orthorhombic Lu3TaO7 (C222_1, #20); DFT-r2SCAN (remark: without LO-TO splitting); maximum zone-center phonon frequency (no LO-TO splitting): 912 cm^-1
tetragonal TiV3 (P4/mmm, #123); DFT-PBEsol (remark: without LO-TO splitting); maximum zone-center phonon frequency (no LO-TO splitting): 263 cm^-1
rock-salt ScS, -0.75% uniaxial deformation along [001]; SOGGA (remark: without LO-TO splitting); maximum zone-center phonon frequency (no LO-TO splitting): 350 cm^-1
monoclinic Mg6Hf2ZrIn3 (C2/m, #12), under 2 GPa pressure; DFT-PBEsol (remark: without LO-TO splitting); maximum zone-center phonon frequency (no LO-TO splitting): 302 cm^-1
orthorhombic Sc2HfP2 (Immm, #71); DFT-PBEsol (remark: without LO-TO splitting); maximum zone-center phonon frequency (no LO-TO splitting): 392 cm^-1
cubic LaYInZn (F-43m, #216); rev-vdW-DF2 (remark: without LO-TO splitting); maximum zone-center phonon frequency (no LO-TO splitting): 133 cm^-1
cubic V3In (Pm-3n, #223); PET-OMAD-S (machine-learned potential) (remark: without LO-TO splitting); maximum zone-center phonon frequency (no LO-TO splitting): 246 cm^-1
rhombohedral Ga7N2P2As3 (R3m, #160), +1.5% (0001) biaxial strain; PET-OMat-S (machine-learned potential) (remark: without LO-TO splitting); maximum zone-center phonon frequency (no LO-TO splitting): 559 cm^-1
iridarsenite (IrAs2) (P2_1/c, #14); DFT-PBEsol (remark: without LO-TO splitting); maximum zone-center phonon frequency (no LO-TO splitting): 319 cm^-1
hexagonal BaSi2 (P6/mmm, #191); DFT-HSE06 (remark: without LO-TO splitting); maximum zone-center phonon frequency (no LO-TO splitting): 448 cm^-1; vs experiment: BaSi2 (orthorhombic, Pnma): highest zone-centre phonon 486 cm⁻¹ (film, Raman microscopy)
cubic Hf3InN (Pm-3m, #221); rVV10 (remark: without LO-TO splitting); maximum zone-center phonon frequency (no LO-TO splitting): 446 cm^-1
tetragonal YZnGa5 (P4/mmm, #123); SevenNet-0 (machine-learned potential) (remark: without LO-TO splitting); maximum zone-center phonon frequency (no LO-TO splitting): 185 cm^-1
hcp Ag (P63/mmc), -2% biaxial strain in the (11-20) plane; GFN1-xTB (tight binding) (remark: without LO-TO splitting); maximum zone-center phonon frequency (no LO-TO splitting): 175 cm^-1
Ba4AsTe2I (I4/mmm); DFT-r2SCAN (remark: without LO-TO splitting); maximum zone-center phonon frequency (no LO-TO splitting): 150 cm^-1
L21 MnCo2Al, +1.6% (001) biaxial strain; MACE-MPA-0 (machine-learned potential) (remark: without LO-TO splitting); maximum zone-center phonon frequency (no LO-TO splitting): 321 cm^-1
trigonal Li2CaSe2 (P-3m1, #164); PBEsol+D3(BJ) (remark: without LO-TO splitting); maximum zone-center phonon frequency (no LO-TO splitting): 384 cm^-1
tetragonal MgCu4P2 (P4_2/mnm, #136); PET-OMAD-S (machine-learned potential) (remark: without LO-TO splitting); maximum zone-center phonon frequency (no LO-TO splitting): 359 cm^-1
Sn3S5Se (Cm); r²SCAN+D3(BJ) (remark: without LO-TO splitting); maximum zone-center phonon frequency (no LO-TO splitting): 336 cm^-1
tetragonal AuNi2Sn (P4/mmm, #123); PET-OMat-S (machine-learned potential) (remark: without LO-TO splitting); maximum zone-center phonon frequency (no LO-TO splitting): 207 cm^-1
tetragonal CuGaI4 (I-4, #82), under 0.5 GPa pressure; DFT-PBEsol (remark: without LO-TO splitting); maximum zone-center phonon frequency (no LO-TO splitting): 212 cm^-1
tetragonal CsRbH2I4 (I422, #97); PET-MAD-S 1.6 (machine-learned potential) (remark: without LO-TO splitting); maximum zone-center phonon frequency (no LO-TO splitting): 857 cm^-1
trigonal Bi4P2S3 (P-3m1, #164), in the Bi4As2S3 lattice; r²SCAN+D3(BJ) (remark: without LO-TO splitting); maximum zone-center phonon frequency (no LO-TO splitting): 268 cm^-1
tetragonal TaNbCo2Si2 (P-4m2, #115), -0.75% (001) biaxial strain; DFT-r2SCAN (remark: without LO-TO splitting); maximum zone-center phonon frequency (no LO-TO splitting): 378 cm^-1
orthorhombic CdZn4S4Se (Imm2, #44); PET-OMat-S (machine-learned potential) (remark: without LO-TO splitting); maximum zone-center phonon frequency (no LO-TO splitting): 311 cm^-1